[MACE-MPA-0 (machine-learned potential)] Sr2ZrSnO6 (Amm2, No. 38): bulk modulus B_0 = 134 GPa
[PBE] Zn2InGaO5 (P6_3/mmc, No. 194): lattice parameter along the a axis = 3.351 Å, c-axis lattice parameter = 22.71 Å, crystal density = 5.944 g/cm3, average nearest-neighbor distance ⟨d_NN⟩ = 2.003 Å; vs measured: a = 3.291, c = 22.485 Å (single crystal, single-crystal XRD)
[optB86b-vdW] Ca4NSbBr2 (I-4m2, No. 119), at a pressure of 3 GPa (remark: doubtful): m_h* (harmonic average over directions) = 0.840 m_e
[GLLB-SC] In4GaP4As (Cm, No. 8): m_h* (harmonic average over directions) = 0.175 m_e